A sheet of aluminum chloride [C2/m] (2L) was studied in PBE0@PBE, where its E$_{vac}$ − E$_{VBM}$ equals 9.21 eV.

Within HSE06@PBE, the (001) surface of alpha-CsReO4 [I41/amd] (7.3 Å film) is found to have an E$_{vac}$ − E$_{VBM}$ of 8.45 eV.

TiNiGe$_{2}$ [Pmn2$_{1}$] was studied in PBEsol, where its unit-cell edge length a equals 3.868 angstrom, its length of lattice vector b equals 5.770 angstrom, its unit-cell parameter c equals 5.130 angstrom, its density equals 7.306 g cm⁻³, its ⟨d$_{NN}$⟩ equals 2.440 angstrom and its smallest interatomic separation equals 2.401 angstrom.

Within PBE, a (100)-oriented Au$_{5}$Ag surface [C2/m] (d$_{slab}$ = 14.3 Å) is found to have an electron work function of 5.11 eV.

InGaTeSe [P2/m] was studied in SevenNet-l3i5 (machine-learned potential), where its formation energy per atom equals -0.31 eV atom⁻¹.

Within PBEsol, a (001)-oriented TiNiGe surface [Pnma] (d$_{slab}$ = 10.6 Å) is found to have a surface energy γ of 2.62 J m⁻².

The (110) surface of NbRu2Al [Fm-3m] (8.7 Å film) was studied in PET-OMAD-S (machine-learned potential), where its surface energy γ equals 2.67 J m⁻².

Sr$_{3}$Fe$_{2}$O$_{5}$ [Immm] was studied in r²SCAN (remark: doubtful: it includes the strain energy of another functional's geometry), where its formation energy per atom equals -2.33 eV atom⁻¹.

The (110) surface of Sc3InAlN5 [I4mm] (6.6 Å film) was studied in LDA, where its E$_{vac}$ − E$_{VBM}$ equals 4.13 eV.

a (11$\bar{2}$0)-oriented HfTaN$_{2}$ surface [P$\bar{6}$m2] (d$_{slab}$ = 4.6 Å) was studied in PBE, where its surface energy γ equals 2.31 J m⁻².

Within LDA, a free-standing 2D crystal of AlVTe$_{4}$ [P2/m] (2 monolayers) (remark: doubtful) is found to have an electron work function of 5.10 eV.

Within r²SCAN, a neutral vacant Se site (Va$_\text{Se}$) in Ga$_{2}$SeS [P6$_{3}$mc] (32-atom supercell at -1.5% equibiaxial strain parallel to (0001), pure elements as reservoirs) (remark: doubtful: it includes the strain energy of another functional's geometry) is found to have a defect formation energy of 2.70 eV.

HfNb$_{3}$N$_{4}$ [Imm2] was studied in PBE, where its formation energy per atom equals -1.27 eV atom⁻¹.

NiPt [R-3m] was studied in PBE, where its net magnetization equals 0.51 μB per atom. In the lab, Ni0.5Pt0.5 (alloy, Fm-3m) shows a saturation moment per atom of 0.22 μB (average moment per atom).

Within HSE06, a neutral S-on-Sn antisite (S$_\text{Sn}$) in a sheet of SnS$_{2}$ (36 atoms per supercell) is found to have a calculated largest E$_{g}$ near the Fermi energy of 2.120 eV and a calculated HOMO-LUMO gap of 2.120 eV.

a (001)-oriented W$_{2}$MoSiGe$_{5}$ surface [C2] (d$_{slab}$ = 20.2 Å) was studied in PBEsol, where its electron work function equals 4.46 eV.

Cd$_{4}$S$_{2}$SeTe [Cm] was studied in PBEsol, where its lowest ω$_{opt}$(Γ) (< 0 if imaginary) equals 29.05 cm^-1.

Within PBEsol, O at the N position (O$_\text{N}$) (site 2 of 6) in TaWN$_{2}$ [Pmm2] (with 8.33% oxygen) is found to have a unit-cell edge length a of 2.887 angstrom, a length of lattice vector b of 2.878 angstrom, a unit-cell parameter c of 14.97 angstrom, an average bond length at the dopant site (6 nearest neighbors) of 2.232 angstrom and a relative change in mean atomic volume of 0.249 %.

A neutral Al vacancy (site 4 of 4) in Ga2Al4PAs5 [P3m1] (36-atom cell, from the pure elements) was studied in PET-OMat-S (machine-learned potential), where its defect formation energy equals 3.64 eV.

Within PBEsol, a neutral vacant O site (Va$_\text{O}$) (next to 1 Sc and 3 Zn) in ScZnInO$_{4}$ [R3m] (28-atom simulation cell, with respect to the elemental phases) is found to have a defect formation energy of 4.64 eV.

δ1-MoN was studied in PBEsol, where its unit-cell edge length a equals 2.842 angstrom, its unit-cell parameter c equals 2.823 angstrom, its density equals 9.244 g cm⁻³, its ⟨d$_{NN}$⟩ equals 2.165 angstrom and its smallest interatomic separation equals 2.165 angstrom. As measured, MoN (P-6m2) has a = 2.86, c = 2.8 Å (Bh (WC type)). As measured, MoN (phase not stated) has a density of 9180 kg/m³.

Cl at the N position (Cl$_\text{N}$) in Ti$_{3}$CN$_{2}$ [P$\bar{3}$m1] (site fraction 1/8) was studied in MACE-MPA-0 (machine-learned potential), where its ΔE$_{sub}$ equals 3.71 eV.

SnSi$_{2}$GeO$_{8}$ [P$\bar{1}$] was studied in r²SCAN, where its V/N equals 9.2 A^3/atom.

Within PBE+D3(BJ), Ga at the Sn position (Ga$_\text{Sn}$) in Sn$_{2}$PtSe$_{6}$ [P$\bar{3}$m1] (site fraction 1/8) (remark: doubtful) is found to have a ΔE$_{sub}$ of -0.02 eV.

Within MACE-MPA-0 (machine-learned potential), LiNa$_{3}$O$_{2}$ [Ibam] is found to have a formation energy per atom of -1.22 eV atom⁻¹.

Within r2SCAN+D3(BJ)-ATM, a (100)-oriented Ti$_{3}$MoSi$_{2}$C$_{6}$ surface [C2] (d$_{slab}$ = 9.7 Å) is found to have a DOS within ~0.2 eV of E$_{F}$ of 0.226 states/eV per atom.

Within r²SCAN, a (110)-oriented SrCaPCl surface [P4/mmm] (d$_{slab}$ = 12.1 Å) is found to have a calculated minimum vertical band gap of 1.042 eV.

A (110) film of CoFe (about 10 Å thick, with Ti for the outermost Fe) was studied in PBEsol, where its electron work function equals 4.32 eV.

a (0001)-oriented Fe$_{2}$O$_{3}$ surface [R$\bar{3}$c] (d$_{slab}$ = 6.6 Å) was studied in PBEsol, where its DOS within ~0.2 eV of E$_{F}$ equals 0.781 states/eV per atom, its spin polarization P close to the Fermi level equals -95.91 % and its maximum local spin moment equals 3.356 Bohr magnetons.

Within PBEsol, Zr at the Hf position (Zr$_\text{Hf}$) in cubic Laves phase HfNi$_{2}$ (site fraction 1/8) is found to have a unit-cell edge length a of 6.839 angstrom, an average bond length at the dopant site (16 nearest neighbors) of 2.872 angstrom and a relative change in mean atomic volume of 0.229 %.

A slab cut parallel to the (110) plane of InP (approximately 8 Å thick, with Ga on the outermost In sites) was studied in PBE, where its DOS within ~0.2 eV of E$_{F}$ equals 0.373 states/eV per atom.

Within PBE, a neutral vacant Ge site (Va$_\text{Ge}$) (site 3 of 3) in Ge$_{3}$Si$_{3}$N$_{8}$ [Pm] (28-atom simulation cell, with respect to the elemental phases) (remark: doubtful: it includes the strain energy of another functional's geometry) is found to have a defect formation energy of 8.54 eV.